Computed values

Compound & Symmetry & Method & Atomic volume [Å³ per atom] & expt. \\
\hline
trigonal Ga₂AlCo₂ & P-3m1 & DFT-r2SCAN & 13.3 & - \\
trigonal Mo₂B & P-31m & DFT-PBEsol & 12.8 & Mo2B (I4/mcm): volume 12.15 Å³/atom (diffraction) \\